{"compound": "PtZrVS6", "space_group": "P3m1", "method": "HSE06+D3(BJ)", "remark": "without LO-TO splitting", "maximum zone-center phonon frequency (no LO-TO splitting) [cm-1]": 396}
{"compound": "Mg3ZnO4", "space_group": "C2/m", "system": "at 6 GPa", "method": "hybrid DFT (HSE06)", "calculated minimum direct band gap [eV]": 5.916}
{"compound": "NiPt2W", "space_group": "Pmmm", "method": "PBEsol+DMFT", "largest screened d-shell local moment in the paramagnetic phase [μB]": 0.129, "max. d-shell μ_inst [μB]": 1.025, "quasiparticle mass enhancement": 1.235}
{"compound": "Sn4Sr2TeS5", "space_group": "C2", "method": "DFT (r2SCAN)", "atomic volume [Å³ per atom]": 28.5}
{"compound": "SrGaH5", "space_group": "P21", "system": "on the lattice of BaGaH5", "method": "hybrid DFT (HSE06)", "calculated minimum direct band gap [eV]": 4.402}
{"compound": "NiAsS4", "space_group": "C2/m", "method": "hybrid DFT (HSE06)", "remark": "doubtful: it includes the strain energy of another functional's geometry", "formation energy per atom [eV per atom]": -0.06}
{"compound": "Sr2PdSe", "space_group": "R-3m", "method": "DFT (r2SCAN)", "remark": "without LO-TO splitting", "maximum zone-center phonon frequency (no LO-TO splitting) [cm-1]": 160}
{"compound": "CuFe4Cr", "space_group": "F-43m", "method": "PET-OMat-S (machine-learned potential)", "atomic volume [Å³ per atom]": 12.1}
{"compound": "rock-salt MgSe", "space_group": "Fm-3m", "method": "DFT (PBEsol)", "direction-averaged lattice contribution to the thermal conductivity at 300 K [W/(m K)]": 11.99, "average κL at 300 K (isotopically pure) [W/(m K)]": 12.35}
{"compound": "BeMgGe2P4", "space_group": "I-4", "system": "constrained to the MgBeSi2P4 lattice", "method": "DFT (LDA)", "calculated E_gap [eV]": 0.93}
{"compound": "AuVHf2", "space_group": "P4/mmm", "method": "DFT (r2SCAN)", "ρ [g/cc]": 13.64, "mean distance to the closest neighbouring atom [Å]": 2.850, "unit-cell edge length a [Å]": 3.283, "lattice parameter c [Å]": 6.833, "mean distance between the hafnium site and the 14 closest atoms [Å]": 3.074}
{"compound": "SrZrO3 (SZO)", "space_group": "R-3c", "method": "r2SCAN-L", "atomic volume [Å³ per atom]": 14.0, "experiment": "SrZrO3 (Pnma): volume 13.79 Å³/atom (diffraction)"}
{"compound": "Hg2IrCu3", "space_group": "R-3m", "method": "PET-MAD-S 1.6 (machine-learned potential)", "atomic volume [Å³ per atom]": 15.1}
{"compound": "Al2Cu2NiIrMo2", "space_group": "P-4m2", "method": "BLYP", "electronic DOS in a window of about ±0.2 eV centered on the Fermi energy [states/eV per atom]": 0.942}
{"compound": "ThAg2Br6", "space_group": "P-31m", "method": "rVV10", "compression modulus [GPa]": 19}
{"compound": "WReSe2Te2", "space_group": "P3m1", "method": "rVV10", "remark": "without LO-TO splitting", "maximum zone-center phonon frequency (no LO-TO splitting) [cm-1]": 257}
{"compound": "CdPt4Ba", "space_group": "F-43m", "system": "-2% equibiaxial strain in (001)", "method": "DFT (PBEsol)", "atomic volume [Å³ per atom]": 18.7}
{"compound": "GaTaHfC", "space_group": "P-3m1", "system": "-0.5% equibiaxial strain in (11-20)", "method": "DFT (r2SCAN)", "perpendicular strain ε⊥ along the (11-20) normal [%]": 0.311}
{"compound": "Al2PtBa", "space_group": "R3m", "method": "MS2", "electronic DOS in a window of about ±0.2 eV centered on the Fermi energy [states/eV per atom]": 0.710, "average Fermi velocity [10⁵ m/s]": 3.544}
{"compound": "2H-NbSe2", "space_group": "P63/mmc", "system": "+4.5% shear strain between [1-100] and [0001]", "method": "HSE06+D3(BJ)", "remark": "without LO-TO splitting", "maximum zone-center phonon frequency (no LO-TO splitting) [cm-1]": 327}
{"compound": "AlRhMo6", "space_group": "Pm-3", "method": "vdW-DF-cx", "atomic volume [Å³ per atom]": 15.1}
{"compound": "InAu3Sb", "space_group": "P-6m2", "method": "MACE-MPA-0 (machine-learned potential)", "formation energy per atom [eV per atom]": -0.03}
{"compound": "Ga2MnS2Se2", "space_group": "P1", "method": "hybrid DFT (HSE06)", "largest atomic spin magnetic moment [μB]": 4.489}
{"compound": "HfWSi", "space_group": "Pnma", "method": "DFT (PBEsol)", "electronic DOS in a window of about ±0.4 eV centered on the Fermi energy [states/eV per atom]": 0.402}
{"compound": "SnZrSe3Te", "space_group": "P3m1", "method": "HISS", "calculated E_gap [eV]": 0.00}
{"compound": "ReAlSi", "space_group": "P4/nmm", "method": "AM05", "remark": "doubtful: it includes the strain energy of another functional's geometry", "formation energy per atom [eV per atom]": -0.55}
{"compound": "Cu2AgAsS4", "space_group": "Pmn21", "method": "DFT (r2SCAN)", "maximum zone-centre phonon frequency ω_max of the modelled cell [cm-1]": 365.6}
{"compound": "AuLaO3", "space_group": "Ama2", "method": "hybrid DFT (HSE06)", "calculated E_gap [eV]": 3.47}
{"compound": "Ba2AsCl", "space_group": "P4/mmm", "method": "PET-MAD-S 1.6 (machine-learned potential)", "compression modulus [GPa]": 33}
{"compound": "ordered Mg0.5Cd0.5O", "space_group": "R3m", "system": "+1.2% equibiaxial strain in (0001)", "method": "DFT (PBEsol)", "wavenumber of the lowest-lying optical phonon at the Brillouin zone centre (negative if imaginary) [cm-1]": 87.97, "direction-averaged lattice contribution to the thermal conductivity at 300 K [W/(m K)]": 21.08, "phonon thermal conductivity κph in the plane normal to c at 300 K [W/(m K)]": 24.76, "average κL at 300 K (isotopically pure) [W/(m K)]": 22.42}
{"compound": "ZrAl2MgO6", "space_group": "P-3m1", "method": "r2SCAN+rVV10", "atomic volume [Å³ per atom]": 10.5}
{"compound": "AlNiFeTa", "space_group": "I-4m2", "method": "hybrid DFT (HSE06)", "magnetization M [μB per atom]": 0.50}